Nb3W2Mo3 in P-1 / r²SCAN / V/N: 16.5 Å³/atom
indium(III) telluride in R3̄c / r²SCAN / V/N: 32.8 Å³/atom [experiment: In2Te3 (F-43m): volume = 35.18 Å³/atom (diffraction)]
CsRb₃Pd₂H₄ in Amm2 / HSE06 / V/N: 25.2 Å³/atom
TaNi₄P₂ in P4₂/mnm / MACE-MPA-0 (machine-learned potential) / V/N: 11.9 Å³/atom